First-principles data

- shandite-type In2Rh3S2: MS-B86bl average DOS within approximately ±0.2 eV of the Fermi level 0.462 states/eV per atom
- 4H-silicon carbide, +1.5% (10-10) biaxial strain: PET-OMAD-S (machine-learned potential) strain energy E_s 7.349 meV per atom, ⟨σ_∥⟩ (tension positive) 7.440 GPa
- Mg2HgZnTe4 (Pmm2), +1.6% biaxial strain in the (100) plane: PBEsol (remark: doubtful) static dielectric constant ε_0 12.0
- lanthanum niobate (LaNbO4) (F-43m, cubic): DD-r2SCANH calculated band gap E_g 8.48 eV [measured: LaNbO4 (monoclinic fergusonite, C2/c): band gap 4.35 eV (powder, UV-vis diffuse reflectance)]
- HfY2LaO (P4/mmm, tetragonal): HSE06 (remark: doubtful: it includes the strain energy of another functional's geometry) ΔE_f -1.04 eV atom⁻¹
- Ni2CoIrSi2 (P4mm, tetragonal): r2SCAN average DOS within approximately ±0.2 eV of the Fermi level 0.620 states/eV per atom, near-E_F spin polarization -65.71 %, largest on-site spin moment 1.357 μ_B
- Cd2HgMgS4 (Pmm2): HSE06 calculated min. direct gap 1.973 eV
- WInAlO6 (P312, trigonal): HSE06 calculated band gap E_g 3.76 eV
- AlNiSc (P-62m, hexagonal): PET-OMat-S (machine-learned potential) (remark: without LO-TO splitting) highest Γ-point phonon frequency 317 1/cm
- CaH2CdO2Cl2 (P3m1, trigonal): AFQMC crystal binding energy relative to isolated atoms 3.776 eV atom⁻¹
- ordered Hf0.5Zr0.5Mo (P4/mmm, tetragonal): PBEsol (remark: doubtful) resistivity ρ at 300 K 32.1 μΩ·cm
- WBa2O5 (Pnma, orthorhombic), +1.2% axial strain in the [100] direction: HSE06 calculated min. direct gap 4.336 eV [measured: unstrained WBa2O5 (Pnma): band gap 3.9 eV (powder, UV-vis diffuse reflectance)]